Computed values

Compound  Symmetry  Case  Functional  Remark  ΔE_f [eV per atom]  observed
CuCsSe2  No. 63  -  PBEsol  -  -0.53  -
In2W2BC  No. 38  -  PET-MAD-S 1.6 (machine-learned potential)  -  0.35  -
Cu2HN  No. 160  -  r2SCAN  -  0.56  -
Al3Cu2Ru5  No. 10  -  rSCAN  doubtful: it includes the strain energy of another functional's geometry  -0.22  -
Hf2CB  No. 166  -  PBEsol  -  -0.79  -
Nb3VPt4O13  No. 160  -  PBE+U  -  -1.76  -
ZrGeSi4N8  No. 6  -  PBEsol  -  -0.99  -
Zr2LaNaO6  No. 121  -  PBEsol  -  -3.24  -
FePt3  No. 12  -  PBEsol  -  -0.12  FePt3 (Pm-3m): formation enthalpy = -82.6 kJ/mol, or -0.214 eV per atom (give or take 0.024)
HgPbTe2  No. 156  -  SevenNet-l3i5 (machine-learned potential)  -  -0.20  -
MoTi3NbN5  I4mm  -  r2SCAN  -  -1.46  -
VHf3SSe7  -  2D form  BLYP  doubtful: it includes the strain energy of another functional's geometry  -1.18  -
Zn6VTi  No. 123  -  PET-MAD-S 1.6 (machine-learned potential)  -  -0.17  -
Cd4Mg2Se3Te3  No. 156  -  PBEsol  -  -0.63  -
CuLiB2C2  No. 164  -  SevenNet-l3i5 (machine-learned potential)  -  -0.06  -
Li6CdIn5  P3m1  -  PBE  doubtful: it includes the strain energy of another functional's geometry  -0.28  -